Computed values

DFT-PBE predicts that zinc-blende Si₀.₅Ge₀.₅ (space group No. 216) has a shear modulus (Hill average) of 56.46 GPa, a Young's modulus (Hill average) of 135.1 GPa, an elastic constant C11 of 131.3 GPa, an elastic constant C12 of 45.65 GPa, an elastic constant C44 of 67.90 GPa and a Poisson's ratio (Hill average) of 0.197.
DFT-PBEsol predicts that a (11-20)-oriented θ-tantalum(III) nitride surface (8.8 Å thin film) has a mean distance to the nearest neighbour of 2.144 Å, a distance between the film's outermost nuclei of 7.137 Å and a shortest distance between two atoms of 2.051 Å.
SevenNet-0 (machine-learned potential) gives a (1 0 0)-oriented orthorhombic CoNi₂Si₆ surface (space group No. 71) (3.8 Å thin film) a surface energy of 1.0 J/m².
PET-OMAD-S (machine-learned potential) predicts that orthorhombic Sc₃Ta₃Al₂N₂ (space group No. 38) has a volume of 15 Å³ per atom.
DFT-PBEsol predicts that monoclinic RuNiGeSi (space group No. 4) has a lattice constant a of 4.638 Å, a lattice constant b of 4.641 Å, a lattice constant c of 4.691 Å, a density of 8.566 g/cm³, a mean distance to the nearest neighbour of 2.401 Å and a β of the conventional cell of 90.40 °.
DFT (LDA) predicts that a (1 1 0)-oriented orthorhombic ordered PbTe₀.₅Se₀.₅ surface (space group No. 26) (9.6 Å thin film) has a calculated band gap of 0.4 eV. As measured, bulk PbTe0.5Se0.5 (alloy, Fm-3m) has a band gap of 0.3 eV (300 K, optical gap).
DFT-PBE gives a neutral Te vacancy in a sheet of silicon ditelluride (36 atoms per supercell) a height between the outermost atoms of 3.335 Å, a mean outward shift of the defect site's first shell of neighbours of 0.278 Å and a largest shift of a host atom of 0.278 Å.
DFT-PBE predicts that a (1 0 0)-oriented tetragonal TiFeSb₄ surface (space group No. 97) (13.3 Å thin film) has a mean distance to the nearest neighbour of 2.750 Å, a distance between the film's outermost nuclei of 12.18 Å and a shortest distance between two atoms of 2.627 Å.
PBE+D3(BJ) predicts that a sheet of InGaSe2 (space group R3m) (1 layer) has an energy of formation of -0.4 eV per atom.
DFT-PBE predicts that a neutral O vacancy (site 2 of 3) in ZnSiO3 (space group P-1) (30-atom cell, from the pure elements) (remark: doubtful: it includes the strain energy of another functional's geometry) has a defect formation energy of 4.9 eV.
SevenNet-l3i5 (machine-learned potential) predicts that orthorhombic CaCdS₂O₈ (space group No. 38) (remark: without LO-TO splitting) has a top optical phonon of 1075 cm⁻¹.
DFT-PBEsol gives a (0 0 1)-oriented orthorhombic Co₂Ni₂Cu surface (space group No. 71) (12.4 Å thin film) a density of states within about 0.2 eV of the Fermi level of 1.135 states/eV per atom, a spin polarisation near the Fermi level of -73.78 % and a largest spin moment on one atom of 1.845 μB.